Simulation summary

In the lab, CaTiO3 (Pnma) shows a volume of 11.18 Å³/atom (diffraction). With DFT-PBE, we obtain for cubic CaTiO<sub>3</sub> (space group Pm-3m, cubic) an atomic volume of 12 A^3/atom.